Computed values

Compound  Space group  System  Method  Remark  Result  experiment
Cd2HgTe3 (cadmium mercury telluride)  C2, monoclinic  neutral Hg_Te center (3-fold site), 24-atom cell, from the pure elements  PBEsol  -  defect formation enthalpy ΔHf 1.35 eV  -
TaSi2 (tantalum silicide)  P3112, trigonal  Ru_Si center, 1 in 18  PBEsol  -  substitution energy E_sub 1.80 eV  -
cubic perovskite SrSiO3  -  Ir_Si center, 1 in 8  mBEEF  doubtful: differences from other cells or methods may come from unequal k-meshes, smearings or other settings  highest spin magnetic moment among all atomic sites 0.515 Bohr magnetons  -
Fe-Co-Ga compound Fe5Co6Ga  Immm, orthorhombic  -  PBEsol  -  V/N 11.1 Å3/atom  -
Ir-Pt compound Ir5Pt  Cmmm, orthorhombic  -  MACE-MPA-0 (machine-learned potential)  -  V/N 14.5 Å3/atom  -
Ag2HfCl6 (silver hafnium chloride)  -  2D form  LDA  -  CBM depth below vacuum 4.69 eV  -
Ta3Mo5  I4mm  V substituting for Ta (next to 8 Mo and 6 Ta), 1 in 12  HISS  -  density of states within about 0.4 eV of the Fermi energy 0.431 states/eV per atom  -
Pd7GaAs2 (palladium gallium arsenide)  I4/mmm, tetragonal  (100) slab, 5.9 Å film  r²SCAN  -  calculated E_gap 0.00 eV  -
AgGaSeTe  I212121  Cu substituting for Ag, 25% Cu  HSE06  -  calculated largest Eg near the Fermi energy 1.253 eV; calculated electronic gap between occupied and empty levels 1.253 eV  -
Tl2Sn2S3 (thallium tin sulfide)  C2/c, monoclinic  Ga_Sn center, 1 in 8  r²SCAN  -  cell parameter a 14.57 angstrom; b 8.106 angstrom; c lattice constant 7.107 angstrom; volume change per atom -0.028 %  -
Fe11Co  P-6m2  -  HISS  -  density of states within about 0.4 eV of the Fermi energy 0.621 states/eV per atom  -
SrCaSi (strontium calcium silicide)  F-43m, cubic  -  MS-PBEl  doubtful: it includes the strain energy of another functional's geometry  formation enthalpy -0.38 eV per atom  -
Nb-V-Tl compound Nb2V3Tl  Amm2, orthorhombic  -  HSE06  -  calculated E_gap 0.00 eV  -
HfSe3 (hafnium selenide)  P21/m, monoclinic  Pd_Se center (site 3 of 3), 1 in 24  HSE06  -  calculated largest Eg near the Fermi energy 0.796 eV; calculated electronic gap between occupied and empty levels 0.796 eV  undoped HfSe3 (P21/m): band gap 1.02 eV
Y2O2BrI  P4mm, tetragonal  -  rVV10  -  softest optical mode frequency at q = 0 (negative if unstable) 60.89 cm⁻¹  -
Fr2ScInCl6 (francium scandium indium chloride)  Fm-3m, cubic  -  PBEsol  doubtful  conduction-band effective mass 1.52 mₑ  -